Computed values

LDA predicts that trigonal AlSb<sub>2</sub>AsTe<sub>5</sub> (P3m1, no. 156) has an average volume per atom of 28.2 Å³ per atom.

PBE+D3(BJ) predicts that trigonal VNa<sub>2</sub>F<sub>6</sub> (P-3m1, no. 164) has an average volume per atom of 12.3 Å³ per atom.

BLYP gives monoclinic Nb<sub>3</sub>TaO<sub>8</sub> (C2/m, no. 12) (P = 5 GPa) an average volume per atom of 12.1 Å³ per atom.

Stillinger-Weber (force field) predicts that tetragonal Zn<sub>6</sub>S<sub>5</sub>Se (P-4m2, no. 115) has an average volume per atom of 20.3 Å³ per atom.

PBEsol gives monoclinic In<sub>4</sub>SeS<sub>3</sub> (Pm, no. 6) an average volume per atom of 23.8 Å³ per atom.

PBEsol predicts that orthorhombic BiSrO<sub>2</sub>I (Cmcm, no. 63) has an average volume per atom of 22.5 Å³ per atom. Measurements on it find a volume of 22.80 Å³/atom (diffraction).

MACE-MPA-0 (machine-learned potential) predicts that GaTaO4 (P3121) has an average volume per atom of 18.2 Å³ per atom.

PET-MAD-S 1.6 (machine-learned potential) predicts that TiMoSi4 (F222) has an average volume per atom of 13.5 Å³ per atom.

MACE-MPA-0+D3(BJ) (machine-learned potential) gives WMo3S4Se4 (Cm) an average volume per atom of 19.0 Å³ per atom.

rigid-ion Morse (force field) predicts that monoclinic ZrO<sub>2</sub> (+1% (001) biaxial strain) has an average volume per atom of 11.9 Å³ per atom. When unstrained ZrO2 (P21/c) is measured, the volume is 11.72 Å³/atom (diffraction).

PET-OMat-S (machine-learned potential) predicts that orthorhombic Ta<sub>2</sub>HfV<sub>2</sub>C<sub>5</sub> (Immm, no. 71) (-0.8% (010) biaxial strain) has an average volume per atom of 10.5 Å³ per atom.

PET-OMat-S (machine-learned potential) gives orthorhombic AlGaSe<sub>3</sub> (Imma, no. 74) an average volume per atom of 22.3 Å³ per atom.